{"formula": "CaPt5Bi6", "sg": "R32", "xc": "PET-OMat-S (machine-learned potential)", "highest Gamma-point phonon wavenumber of the calculated cell [cm-1]": 160.8}
{"formula": "MgLaPdAg", "sg": "R3m", "xc": "SevenNet-0 (machine-learned potential)", "bulk modulus K [GPa]": 62}
{"formula": "Ba2ScO3F", "sg": "P4/nmm", "xc": "r2SCAN+D3(BJ)-ATM", "conduction-band effective mass [mₑ]": 0.63}
{"formula": "HgMg3S2Te2", "sg": "R3m", "xc": "M05-2X", "computed E_gap [eV]": 3.1}
{"formula": "NaAuF2", "sg": "P63/mmc", "xc": "HSE06", "computed lowest direct bandgap [eV]": 2.100, "directionally averaged hole effective mass (harmonic mean) [mₑ]": 1.450, "median optical transition energy E_med [eV]": 6.864}
{"formula": "ordered AgAlS0.5Te1.5", "sg": "C2", "case": "at p = 1.5 GPa", "xc": "HSE06", "computed lowest direct bandgap [eV]": 2.206}
{"formula": "rock salt SrSe", "case": "-3.6% equibiaxial strain in (001), other strain components zero", "expt.": "unstrained SrSe (Fm-3m): band gap = 3.81 eV (single crystal, optical spectra)", "xc": "LDA (VWN)", "computed E_gap [eV]": 1.9}
{"formula": "PbO2", "sg": "I4/m", "case": "uniaxial strain ε = -1.5% along [110]", "expt.": "unstrained PbO2 (β, P42/mnm): optical gap = 1.7 eV", "xc": "DSH+SOC", "computed E_gap [eV]": 2.3}
{"formula": "Au3CuAg2", "sg": "C2/m", "case": "uniaxial strain ε = +3% along [010]", "xc": "r2SCAN+SOC", "density of electronic states g(E) within roughly 0.2 eV on either side of the Fermi level [states/eV per atom]": 0.268}
{"formula": "ordered Hg0.2Cd0.8S0.2Se0.8", "sg": "R3m", "xc": "SOGGA", "volume per atom [Å3/atom]": 27}
{"formula": "CdHgS2", "sg": "P-4m2", "xc": "PET-OMat-S (machine-learned potential)", "CdS–HgS mixing energy (F-43m endmembers as reference) [meV/atom]": 2.805}
{"formula": "Y2In2GaN5", "sg": "R-3m", "case": "biaxially strained by -2.25% in the (10-10) plane", "xc": "r2SCANh", "volume per atom [Å3/atom]": 12}
{"formula": "Ta2SiC", "sg": "R-3m", "xc": "PBEsol", "density of electronic states g(E) within roughly 0.2 eV on either side of the Fermi level [states/eV per atom]": 0.646, "mean carrier speed at the Fermi energy [10⁵ m/s]": 5.188, "polarization-averaged intraband plasma energy [eV]": 6.495, "unscreened plasma energy in the basal plane [eV]": 6.720, "intraband plasma energy for polarisation parallel to the c axis [eV]": 6.019, "ρ × λ (directional average) [10⁻¹⁶ Ω m²]": 7.297}
{"formula": "Ca4Cu3AuGa2", "sg": "Cm", "case": "biaxially strained by +1% in the (001) plane", "xc": "BEEF-vdW", "computed E_gap [eV]": 0.0}
{"formula": "ordered Hg0.2Zn0.8Se0.4Te0.6", "sg": "R3m", "xc": "HSE06", "volume per atom [Å3/atom]": 28}
{"formula": "InAl2N3", "sg": "Cc", "xc": "MS1", "volume per atom [Å3/atom]": 12}